DFT results

Compound & Symmetry & Case & Functional & Remark & Calculated energy gap [eV] & expt. \\
\hline
TaCu & C2/m & -1.5% uniaxial strain along [100], other dimensions held & DFT (PBEsol) & - & 0.00 & - \\
GeYSb₃Te₇ & P3m1 & - & DFT (r2SCAN) & - & 0.45 & - \\
SnPbBi4Te8 & - & sheet & HSE06@PBE & doubtful & 0.36 & - \\
InGa3S4 & P3m1 & - & hybrid DFT (HSE06) & - & 2.11 & - \\
TaNb₂VC₂ & Cm & uniaxially strained by +3.6% along [100] & SCAN & - & 0.00 & - \\
hexagonal diamond elemental silicon & - & (101̄0) biaxial strain, ε = -1% & DFT (PBE) & - & 0.28 & unstrained Si (4-layer polytype, P63/mmc): band gap = 1.2 eV (optical transmission) \\
Ge3Si3N8 & Pm & -0.75% biaxial strain in the (001) plane & DFT (r2SCAN) & - & 3.96 & - \\
cubic rubidium cadmium trichloride & - & - & GW (G0W0@LDA) & - & 3.67 & - \\
Ti6InSb & P-6m2 & at 7.5 GPa & WC & - & 0.00 & - \\
hexagonal lithium iodate & - & uniaxially strained by +1% along [0001] & DFT (PBEsol) & - & 3.31 & unstrained LiIO3 (P63): band gap = 4.37 eV (room-temperature experimental gap) \\
orthorhombic ZnSiN2 & Pna21 & - & DFT (PBEsol) & - & 3.28 & - \\
rocksalt strontium monoselenide & Fm3̄m & - & GW (G0W0@PBE) & - & 3.57 & optical gap = 3.73 eV (NaCl type, 300 K, absorption edge) \\
KCuTiN₂ & P4̄m2 & (001) biaxial strain, ε = +0.5% & GW (G0W0@LDA) & - & 1.57 & - \\
SrSnO₃ (strontium tin oxide) & Imma & - & HSE06@PBE & - & 2.97 & SrSnO3 (Pnma): band gap = 4.16 eV \\
ZnTe (zinc telluride) & - & - & hybrid DFT (HSE06) & - & 2.30 & band gap = 2.3 eV (zincblende) \\
SnPb & Fm3̄m & - & r²SCAN+rVV10 & - & 0.00 & - \\